DFT results

1. In₃GaSe₂S₂ in No. 156, -1% isotropic strain within the (0001) plane: PBE+D3(BJ) (remark: without LO-TO splitting) highest-frequency Γ mode without LO–TO splitting 291 cm⁻¹
2. Sc₄YAlN₆ in No. 5: DFT-PBE (remark: without LO-TO splitting) highest-frequency Γ mode without LO–TO splitting 641 cm⁻¹
3. Zn₂In₂O₅ in No. 194: SevenNet-0 (machine-learned potential) (remark: without LO-TO splitting) highest-frequency Γ mode without LO–TO splitting 642 cm⁻¹
4. hexagonal moly disilicide: DFT-PBEsol (remark: without LO-TO splitting) highest-frequency Γ mode without LO–TO splitting 418 cm⁻¹; vs measured: MoSi2 (I4/mmm): highest zone-centre phonon 440 cm⁻¹ (Raman scattering)